Within r2SCAN, nitrogen-site germanium in CsNO2 in P3_121, trigonal (5.56% Ge) is found to have a unit cell dimension a of 5.983 Å, a lattice parameter c of 7.917 Å, a doped-site bond distance d_avg, averaged over the 2 nearest neighbours of 1.693 Å and a ΔV_atom/V_atom of 1.518 %.
Within r2SCAN, tellurium-site iodine (site 1 of 3) in Sr6SeTe5 in C2/m, monoclinic (1 in 15) is found to have a unit cell dimension a of 8.127 Å, a unit-cell edge length b of 14.04 Å, a lattice parameter c of 8.120 Å, a doped-site bond distance d_avg, averaged over the 6 nearest neighbours of 3.463 Å and a ΔV_atom/V_atom of -0.345 %.
Within PBEsol, a thin (100)-oriented layer of CaZn2Al2 (about 8 Å thick) is found to have a unit cell dimension a of 4.084 Å, a unit-cell edge length b of 11.21 Å, a mean distance to the closest neighbouring atom of 2.631 Å and a height difference Δz between the highest and lowest atoms of 6.326 Å.
Within r2SCAN, Sc6Si2Te3Se in P-1, triclinic is found to have a unit cell dimension a of 3.984 Å, a unit-cell edge length b of 8.125 Å and a lattice parameter c of 9.042 Å.
Within r2SCAN, germanium-site palladium in chalcopyrite CdGeAs2 in I-42d, tetragonal (1 in 8) is found to have a unit cell dimension a of 5.994 Å, a lattice parameter c of 11.24 Å, a doped-site bond distance d_avg, averaged over the 4 nearest neighbours of 2.409 Å and a ΔV_atom/V_atom of -0.205 %.
Within HSE06, gallium-site iridium in NaCl-type GaN (1 in 27) is found to have a unit cell dimension a of 4.214 Å, a doped-site bond distance d_avg, averaged over the 6 nearest neighbours of 2.124 Å and a ΔV_atom/V_atom of 0.365 %.
Within r2SCAN, yttrium-site potassium (15-fold site) in Y5Si3 in P6_3/mcm, hexagonal (1 in 20) is found to have a unit cell dimension a of 8.461 Å, a lattice parameter c of 6.481 Å, a doped-site bond distance d_avg, averaged over the 15 nearest neighbours of 3.587 Å and a ΔV_atom/V_atom of 1.477 %.
Within r2SCAN, Ba2Cu4GeSb3 in P-4m2, tetragonal is found to have a unit cell dimension a of 4.591 Å and a lattice parameter c of 10.76 Å.
Mg substituting for In (site 1 of 3) in In3Ga3B2As8 in Pm (1 in 6) was studied in r2SCAN, where its unit cell dimension a equals 7.022 Å, its unit-cell edge length b equals 3.871 Å, its lattice parameter c equals 13.15 Å, its doped-site bond distance d_avg, averaged over the 4 nearest neighbours equals 2.557 Å and its ΔV_atom/V_atom equals -0.808 %.
Mg substituting for In (next to 4 Ga and 8 In) in In6GaBi in P4/mmm (1 in 24) was studied in r2SCAN, where its unit cell dimension a equals 4.890 Å, its lattice parameter c equals 8.733 Å, its doped-site bond distance d_avg, averaged over the 12 nearest neighbours equals 3.199 Å and its ΔV_atom/V_atom equals -0.670 %.
Palladium-site platinum in Hf2RuPdBi2 in Fdd2, orthorhombic (1 in 4) was studied in r2SCAN, where its unit cell dimension a equals 9.080 Å, its unit-cell edge length b equals 9.096 Å, its lattice parameter c equals 12.80 Å, its doped-site bond distance d_avg, averaged over the 8 nearest neighbours equals 2.806 Å and its ΔV_atom/V_atom equals 0.142 %.
Within r2SCAN, β-ZrSi in Cmcm, orthorhombic is found to have a unit cell dimension a of 3.770 Å, a unit-cell edge length b of 9.943 Å and a lattice parameter c of 3.760 Å. Experimentally, ZrSi (Cmcm) has a = 3.764, b = 9.917, c = 3.748 Å (diffraction, on the paper's own axes).
CoAg in R-3m was studied in PBEsol, where its unit cell dimension a equals 2.671 Å and its lattice parameter c equals 13.33 Å.
Within rVV10, Ag substituting for V in 1T-VSe2 in P-3m1 (1 in 9) (remark: doubtful) is found to have a unit cell dimension a of 3.473 Å, a lattice parameter c of 5.995 Å, a doped-site bond distance d_avg, averaged over the 6 nearest neighbours of 2.646 Å and a ΔV_atom/V_atom of 0.319 %.
Within PBEsol, Co3Ag2Cu2 in R3m, rhombohedral is found to have a unit cell dimension a of 2.616 Å, a lattice parameter c of 44.71 Å, a density of 9.770 g cm⁻³, a mean distance to the closest neighbouring atom of 2.495 Å and a minimum nearest-neighbour distance of 2.379 Å.
Within r2SCAN, Mg4FeCu15In4 in R3m, rhombohedral is found to have a unit cell dimension a of 9.902 Å and a lattice parameter c of 12.12 Å.